DFT results

Sc4GeS2 (Cmcm), (130) face by r²SCAN -> E_vac − E_F 3.46 eV
GaRu2Ge (Fm-3m) by r²SCAN -> bulk modulus 232 GPa
CdMg4Te5 (P2_1), (001) face, against: water by band alignment (HSE06, as a correction to r2SCAN+rVV10) (remark: about 0.4 eV more on a face of like energy) -> depth of the valence band edge below the water oxidation level at pH 7 with the HSE06 hybrid functional 0.96 eV
ZnCa2GeO5 (Pnma) by GGA-PBEsol -> formation energy from the elements -2.22 eV/atom
Ti6N5 (P6_3/mcm), (11-22) face by r²SCAN -> surface energy per unit area 2.21 J m⁻²
spinel ZnGa2O4 (Fd-3m), (110) surface by r²SCAN -> surface energy per unit area 1.74 J m⁻²
Ti6C2O (P4_2/mnm), (113) face by r²SCAN -> surface energy per unit area 2.50 J m⁻²
Pb2TeO5 (C2/c), (001) face, against: water by r2SCAN+rVV10 -> ionisation potential from a semi-local functional 5.73 eV, electron affinity E_ea calculated with a semilocal XC functional 3.07 eV
HoPdSb (F-43m) by r2SCANh -> formation energy from the elements -1.34 eV/atom
WTa7Si16 (P222) by r²SCAN -> volume 14.5 A^3/atom
Cs3Ba2TaO6 (C2/m) by r2SCAN+rVV10 -> formation energy from the elements -2.57 eV/atom
Ti2VN3 (C2/m), interstitial H by r²SCAN -> single-atom hydrogen binding energy in the host -2.27 eV, ΔV on adding one H atom 4.1 Å3, M_tot(host cell + one H atom) − M_tot(host cell) 0.02 μ_B
V6Bi2Ba7O25 (P1) by r²SCAN -> formation energy from the elements -2.82 eV/atom
Al9Co2Ac (P6/mmm), (10-10) face, without spin polarization by r²SCAN -> E_vac − E_F 3.74 eV
VMo2B4 (Immm), (121) surface by r²SCAN -> surface energy per unit area 2.46 J m⁻²
Mg2GeSeBr2Cl2 (P3m1) by r²SCAN -> formation energy from the elements -1.48 eV/atom
Ga3AlN4 (P-43m) by r²SCAN -> magnetization M 0.00 μB/atom
SnCdAg2Se2S2 (C2) by r2SCAN+rVV10 -> volume 25.8 A^3/atom
K3PtO4 (P4/mmm) by r²SCAN (remark: the crystal is unstable) -> reaction energy for O2 evolution 0.09 eV per molecule
Ir15Ga16 (Cmmm) by r²SCAN -> density 15.19 g/cm3, E_hull (compound itself excluded from the hull) -2 meV atom⁻¹, cohesive energy per atom 5.36 eV/atom, DOS at the Fermi level 0.20 per eV per atom
MgB7 (Imma) by HSE -> calculated band gap 2.15 eV [measured: band gap = 1.9 eV (single crystal, UV-vis spectroscopy)]
BiYO2Cl2 (Pmm2), (100) face by r²SCAN -> surface energy per unit area 0.71 J m⁻²
Sc2N (I4/m) by r²SCAN -> largest atomic magnetic moment 0.31 μ_B, saturation magnetization 0.00 T, absolute value of the spin polarization at E_F 0.00 %, lowest energy among non-FM spin configurations, referenced to FM -29 meV per magnetic atom
BeCdMg2S4 (Pmn2_1), Ag incorporated on the Cd sublattice by the study of a defect (r2SCAN+rVV10, against HSE06's band edges, with one trapped carrier's self-interaction removed) -> E_form (mid-gap Fermi level, growth conditions favoring the defect) 0.25 eV
OsPr6Cs4I13 (C2/m), (100) face by r2SCAN+rVV10 -> surface energy per unit area 0.24 J m⁻²
SnGa4O7 (Pmn2_1), (100) face by r²SCAN -> surface energy per unit area 0.85 J m⁻²
Zn2Ag4La3As6 (P31m) by r²SCAN -> volume 22.9 A^3/atom
CuAgSb2Se4 (P2_1/m) by HSE -> calculated direct band gap 1.32 eV
Zr3Hf6ScN12 (P2/m), (310) face by LDA -> surface energy per unit area 1.58 J m⁻²
Cd3Sc2Ge3O12 (Ia-3d) by r²SCAN -> formation energy from the elements -2.23 eV/atom
Ta2Co2GeSi (P21/m) by r²SCAN -> calculated band gap 0.00 eV
AlZr2Si (Amm2) by r²SCAN -> density 5.25 g/cm3, E_hull (compound itself excluded from the hull) 25 meV atom⁻¹, cohesive energy per atom 5.69 eV/atom, DOS at the Fermi level 0.48 per eV per atom